Simulation summary

| formula | symmetry | case | functional | remark | result | experiment |
|---|---|---|---|---|---|---|
| Cs2BaI4 | R-3 | - | diffusion Monte Carlo on cohesion (with LDA's fixed nodes, against r2SCAN) | - | correction by diffusion Monte Carlo to the cohesive energy 0.11 eV per atom | - |
| Mn2WO4 | Fd-3m | - | r2SCAN+U | - | shear modulus 26 GPa; Young's modulus 73 GPa | - |
| NiPd6In | Fm-3m | - | r²SCAN | - | net magnetic moment 0.00 μB per atom | - |
| Ti2Ni3As4 | P-3m1 | - | r2SCAN+rVV10 | - | density 6.98 g/cm³; energy above competing phases 61 meV/atom; cohesive energy 4.71 eV/atom; states at Fermi level 0.61 per eV per atom | - |
| γ-MoC | P-6m2 | - | PBEsol+DMFT at 600 K with a fixed double counting | - | magnetic ions' share of the states at the poorer edge of the gap by DMFT, taken as 0 if there is no gap or a wide band sets it 0.00 % | - |
| K2Fe2VO5(PO4) | C2/m | - | r2SCAN+U | - | density 3.10 g/cm³ | - |
| MnO | P63/m | - | r2SCAN+U | - | formation energy -1.87 eV per atom | MnO (Fm-3m): formation enthalpy = -384.9 kJ/mol, or -1.995 eV/atom (298 K) |
| CrV(PO4)N | C2 | - | r²SCAN | - | calculated least direct gap 0.70 eV | - |
| lacunar spinel GeV4S8 | - | - | r²SCAN | the magnetic order is undecided | largest atomic moment 1.38 μB; magnetisation 0.00 T | ordered moment = 0.5 μB (for V, neutron diffraction) |
| K3HSe2O8 | C2/m | - | r²SCAN | - | volume 15.4 Å³ per atom | K3HSe2O8 (C2/c): volume = 15.53 Å³/atom (diffraction) |
| orthorhombic SiS2 | - | - | r²SCAN | - | density 1.92 g/cm³; energy above competing phases -440 meV/atom; cohesive energy 4.28 eV/atom | density = 2.02 g/cm³ (orthorhombic), cohesive energy = 4.21 eV per atom (heats of formation) |
| PbTiO4 | P21212 | - | r2SCAN+rVV10 | - | formation energy -2.15 eV per atom | - |
| WRe4C2N | P-6m2 | - | r²SCAN | - | formation energy -0.09 eV per atom | - |
| SrCuZnF7 | Imma | - | r²SCAN | - | largest atomic moment 1.16 μB; magnetisation 0.00 T; lead of parallel spins over the best other order -84 meV per magnetic atom | - |
| ordered Sn0.5Ge0.5O2 | I41/amd | - | r2SCAN+rVV10 | - | net magnetic moment 0.00 μB per atom | - |
| MnPdAl | P63/mmc | - | r²SCAN | - | net magnetic moment 1.34 μB per atom | - |
| Zr4PtSi4 | Amm2 | (017) surface | r²SCAN | - | surface energy 2.14 J/m² | - |
| Sc2SbS5 | C2 | - | r2SCAN+rVV10 | - | net magnetic moment 0.00 μB per atom | - |
| La2NiN3 | Immm | - | r²SCAN | - | largest atomic moment 0.41 μB; magnetisation 0.13 T; size of the spin polarisation at Fermi level 82 %; lead of parallel spins over the best other order 11.1 meV per magnetic atom | - |
| HgGeSe | P21/m | (11-1) surface | r2SCAN+rVV10 | perhaps lowered by a distortion | surface energy 0.38 J/m² | - |
| Nb2V4InSn | P4/mmm | (113) surface | r²SCAN | - | work function 4.29 eV | - |
| Ca3Sc | I-43m | - | r²SCAN | - | net magnetic moment 0.17 μB per atom | - |
| TiFeAl | Cmcm | (130) surface | GGA-PBEsol | - | surface energy 2.25 J/m² | - |
| MnPd8 | P-1 | - | r²SCAN | - | bulk modulus 174 GPa | - |
| K3SrF5 | Cmc21 | - | r²SCAN | - | formation energy -3.34 eV per atom | - |
| BaZrSe3 | Pnma | - | DD-RSH-CAM with spin-orbit coupling | - | calculated excess of the least direct gap over the band gap by DD-RSH-CAM 0.00 eV | - |
| GeAs2Se5 | P-421m | spin polarization neglected | r2SCAN+rVV10 | - | density 4.48 g/cm³; cohesive energy 3.09 eV/atom | - |
| BaCo2GeO6 | P-1 | - | r2SCAN+U | - | calculated band gap 2.69 eV | - |
| GeSe2S | Pna21 | - | HSE | - | calculated least direct gap 2.61 eV | - |
| Ga2MoO6 | P42/mnm | - | r2SCAN+U | - | net magnetic moment 0.00 μB per atom | - |
| TaWS5 | Pc | spin polarization neglected | r2SCAN+rVV10 | - | formation energy -0.86 eV per atom | - |
| Sr4SnO5 | P4/nmm | - | r²SCAN | - | density 5.16 g/cm³; energy above competing phases 75 meV/atom; cohesive energy 5.10 eV/atom | - |